Calculated properties

[DFT (r2SCAN)] MoAl3 (C2/m, #12): V/N = 15 Å³/atom [measured: MoAl3 (Cm): volume 15.11 Å³/atom (diffraction)]
[DFT (r2SCAN)] Ra2B5O9I (Pnn2): V/N = 14 Å³/atom
[r2SCAN+rVV10] Y(SH)2Cl (P21/m): V/N = 18 Å³/atom
[DFT (r2SCAN)] AgGa0.367In0.633O2 (R-3m, #166), configurationally random alloy: V/N = 14 Å³/atom
[DFT (r2SCAN)] Nb1.5Mo1.5B2 (P4/mbm, #127), configurationally random alloy: V/N = 12 Å³/atom
[DFT (r2SCAN)] LuMnRh2 (Fm-3m, #225): V/N = 16 Å³/atom
[r2SCAN+rVV10] Ba0.733Sr0.267S3 (P-421m, #113), configurationally random alloy: V/N = 24 Å³/atom
[DFT (r2SCAN)] AlN0.967As0.033 (P63mc, #186), configurationally random alloy: V/N = 11 Å³/atom
[DFT (r2SCAN)] LaAu3F12 (R-3c): V/N = 17 Å³/atom [measured: volume 16.44 Å³/atom (diffraction)]
[r2SCAN+rVV10] BiSbS3 (Pnma, #62): V/N = 25 Å³/atom
[DFT (r2SCAN)] V0.5Cr0.5 (Im-3m), random alloy: V/N = 13 Å³/atom
[DFT (r2SCAN)] Y3ZrO6 (R-3, #148): V/N = 14 Å³/atom
[r2SCAN+U+rVV10] CrICl2 (C2/m, #12): V/N = 26 Å³/atom
[DFT (r2SCAN)] CaPd2P2 (I4/mmm, #139): V/N = 17 Å³/atom
[r2SCAN+rVV10] Ba2Al (I4/mmm, #139): V/N = 45 Å³/atom
[r2SCAN+rVV10] Sr2IBr3 (R-3m): V/N = 39 Å³/atom
[DFT (r2SCAN)] UReC2 (Pnma): V/N = 12 Å³/atom
[r2SCAN+rVV10] InAlP (89.2% In) (F-43m, #216), configurationally random alloy: V/N = 25 Å³/atom
[r2SCAN+rVV10] Ba3As14 (P21/c, #14): V/N = 28 Å³/atom [measured: volume 27.58 Å³/atom (diffraction)]
[r2SCAN+U] BaCoP2O7 (P-1): V/N = 13 Å³/atom [measured: volume 12.73 Å³/atom (diffraction)]
[DFT (r2SCAN)] BiMg2MnO6 (R3, #146): V/N = 11 Å³/atom
[DFT (r2SCAN)] Ga2Si2O7 (P21/c, #14): V/N = 11 Å³/atom
[DFT (r2SCAN)] cubic SnP: V/N = 21 Å³/atom
[r2SCAN+rVV10] Ba5In4Te4S7 (Imm2, #44): V/N = 32 Å³/atom [measured: volume 31.43 Å³/atom (293 K, diffraction)]